DFT results

Compound & Space group & System & Method & Remark & Result & expt. \\
\hline
hexagonal nickel monoaluminide & P6̄m2 & - & PBEsol & - & cell volume per atom 12.2 A^3/atom & NiAl (Pm-3m): volume 11.96 Å³/atom (diffraction) \\
tetragonal Ru₂Co₂Cu₃Al₇ & P4mm & +1.6% biaxial strain in the (001) plane & PBE & - & density of states within about 0.4 eV of the Fermi energy 0.424 states/eV per atom; spin polarization near the Fermi level -0.05 %; largest on-site spin moment 0.381 μ_B; E_strained − E_unstrained 3.589 meV atom⁻¹; ⟨σ∥⟩ (tension positive) 2.469 GPa & - \\
rhombohedral Ta₂Ru₂Ni₃Si₈ & R3m & +1% biaxial strain in the (0001) plane & PBEsol & - & a-axis length 3.916 Å; c 49.90 Å; density 7.254 g cm⁻³; nearest-neighbor distance averaged over all atoms 2.396 Å; shortest Si nearest-neighbour distance 2.334 Å; maximum first-shell bond length around silicon 2.956 Å & - \\
wurtzite aluminum antimonide & - & - & LDA & - & hole effective mass mh* harmonically averaged over directions 0.227 m0 & AlSb (zincblende, F-43m): hole mass 0.4 m_e (300 K) \\
monoclinic TiVO₄ & Cm & +3% uniaxial strain along [010], other dimensions held & MACE-MPA-0 (machine-learned potential) & - & E_strained − E_unstrained 7.529 meV atom⁻¹; tension-positive uniaxial stress 6.399 GPa & - \\
rhombohedral La₂NiZnS₆ & R3̄ & at 1 GPa & PBE & - & dilatation ΔV/V -1.262 % & - \\
cubic SnGe & F4̄3m & - & LDA & doubtful: it includes the strain energy of another functional's geometry & energy difference ΔE with respect to the P3m1 phase -52.87 meV atom⁻¹ & - \\
hexagonal TaMoS₄ & P6̄m2 & at 1.5 GPa & PBE+D3(BJ) & - & density of states within about 0.2 eV of the Fermi energy 0.392 states/eV per atom & - \\
trigonal Ga₂AlP₂As & P3m1 & - & MACE-MPA-0 (machine-learned potential) & - & formation energy per atom -0.47 eV/atom & - \\
Sn2Si3 & Imm2 & +0.5% biaxial strain in the (100) plane & PBEsol & - & a-axis length 4.108 Å; b 20.88 Å; c 5.929 Å; density 4.201 g cm⁻³; nearest-neighbor distance averaged over all atoms 2.460 Å; shortest Si nearest-neighbour distance 2.353 Å & - \\
Ti4NbN5 & C2/m & - & GFN1-xTB (tight binding) & - & Hill-averaged shear modulus GH 120.7 GPa; Young's modulus E in the Hill approximation 309.6 GPa; Hill-averaged Poisson ratio 0.283; polycrystalline longitudinal elastic wave velocity vl 7.612 km s⁻¹; shear sound speed (polycrystalline) 4.190 km s⁻¹; Debye temperature from elastic constants 679.6 K & - \\
tetragonal InGaSeTe & P4mm & - & PBEsol & - & formation energy per atom -0.10 eV/atom & - \\
hexagonal MnNiP & P6̄2m & - & LDA & - & spin polarization near the Fermi level -42.87 %; largest on-site spin moment 2.007 μ_B & - \\
2H-SiGe & - & +2.4% biaxial strain in the (0001) plane & MACE-MPA-0 (machine-learned potential) & - & cell volume per atom 22.7 A^3/atom & - \\
tetragonal BaPbHf₂O₆ & P4/mmm & - & r2SCAN & - & calculated band-gap energy 3.82 eV & - \\
scheelite-type yttrium chromate(V) & - & +2% biaxial strain in the (001) plane & PBE & - & a-axis length 5.140 Å; c 11.13 Å; density 4.629 g cm⁻³; nearest-neighbor distance averaged over all atoms 1.840 Å; shortest Y nearest-neighbour distance 2.401 Å; maximum first-shell bond length around yttrium 2.402 Å & unstrained YCrO4 (I41/a): a = 5, c = 11.259 Å (synchrotron powder XRD) \\
trigonal SnSi₄C & P3m1 & -0.8% biaxial strain in the (0001) plane & r2SCAN & - & calculated band-gap energy 0.00 eV & - \\
monoclinic Ni₄HCl & P2/m & - & PET-OMat-S (machine-learned potential) & - & Hill-averaged shear modulus GH 30.17 GPa; Young's modulus E in the Hill approximation 81.62 GPa & - \\
Na2PtVO4 & C2/m & on the lattice of Na2NiVO4 & PBE & - & nearest-neighbor distance averaged over all atoms 2.034 Å; average of the 6 shortest interatomic distances from the Pt site 2.207 Å & - \\
trigonal ZrNb₂MoN₄ & P3m1 & - & PBEsol & - & cell volume per atom 10.7 A^3/atom & - \\
rhombohedral GeSb₂O₆ & R3 & on the lattice of SnSb2O6 & PBEsol & - & bulk modulus B0 40 GPa & - \\
orthorhombic CoNi₂B₃ & Amm2 & - & r2SCAN & - & a-axis length 8.906 Å; b 2.902 Å; c 7.243 Å; density 7.406 g cm⁻³; nearest-neighbor distance averaged over all atoms 1.929 Å & - \\
orthorhombic YAgTi₂O₆ & Pmn2₁ & - & r2SCAN & - & formation energy per atom -3.02 eV/atom & - \\
cubic Co₅N₈ & F4̄3m & - & LDA & - & calculated band-gap energy 0.00 eV & - \\
Hg2Mg2S3Se & P3m1 & - & PBE & - & lowest q = 0 optical phonon frequency ν_opt (minus sign if imaginary) 23.82 cm-1 & - \\
trigonal sulphur & P3₁21 & - & PBE+D3(BJ) & - & cell volume per atom 23.8 A^3/atom & S (Fddd): volume 25.76 Å³/atom (298 K, diffraction) \\
monoclinic CdSbSe₃ & C2/m & - & optB88-vdW & - & formation energy per atom -0.21 eV/atom & - \\
monoclinic YScSi₂O₇ & C2 & +2.4% biaxial strain in the (001) plane & r2SCAN & - & static relative permittivity 10.4 & - \\
CO2 & I-42d & - & r2SCAN & - & calculated band-gap energy 8.59 eV & - \\
orthorhombic thallium cadmium triiodide & Cmcm & - & LDA & - & conduction-band effective mass 0.90 m0 & - \\
rhombohedral MgBi₂HfO₆ & R3 & - & HSE03 & - & calculated band-gap energy 4.02 eV & - \\
orthorhombic Si₂CN₄ & Aea2 & +1.2% biaxial strain in the (001) plane & GFN1-xTB (tight binding) & - & E_strained − E_unstrained 4.152 meV atom⁻¹; ⟨σ∥⟩ (tension positive) 3.861 GPa & - \\